When CO2 (carbon dioxide) [Pa-3, #205] (at 4 GPa) is calculated with DD-RSH-CAM, the calculated VBM–CBM gap is 12.44 eV.

When In2SnSTe2 [P3m1, #156] (on the lattice of In2GeSTe2) is calculated with hybrid DFT (HSE06), the calculated VBM–CBM gap is 0.00 eV.

When Sc4Ga3N7 [R3m, #160] (on the lattice of Sc4In3N7) is calculated with DFT (PBEsol), the calculated VBM–CBM gap is 0.67 eV.

We ran r2SCANh on Cs2PdSe2 [Immm, #71] (on the lattice of Cs2PdS2) and found that its calculated VBM–CBM gap is 1.76 eV.

We ran WC on ordered Sc0.5Al0.5N [R-3m, #166] (-2.4% uniaxial strain along [11-20]) and found that its calculated VBM–CBM gap is 0.68 eV.

When IrTeBr [P3m1, #156] is calculated with r2SCAN0, the calculated VBM–CBM gap is 2.85 eV.

When post-perovskite magnesium metagermanate [Cmcm, #63] (-1% biaxial strain in the (100) plane) is calculated with HSE12, the calculated VBM–CBM gap is 5.41 eV. Measurements on unstrained MgGeO3 (Pbca) find an optical gap of 5.68 eV (polycrystal, 295 K, diffuse reflectance).

We ran HSE03 on PdAl2 [Fm-3m, #225] and found that its calculated VBM–CBM gap is 0.00 eV.